formula; space group; measured; theory; result
GaBN2; P3m1; -; r²SCAN; directional harmonic mean hole mass ⟨1/m_h*⟩⁻¹ 0.694 m₀
cubic HfO2; Fm-3m; "HfO2 (P21/c): shear modulus = 109.2 GPa (powder, sonic resonance at room temperature); HfO2 (monoclinic, P21/c): Young's modulus = 240 GPa (298 K)"; LDA; "directional harmonic mean hole mass ⟨1/m_h*⟩⁻¹ 0.705 m₀; G_H 125.5 GPa; VRH-averaged elastic modulus E 329.0 GPa; elastic stiffness c11 617.8 GPa; elastic stiffness c12 124.8 GPa"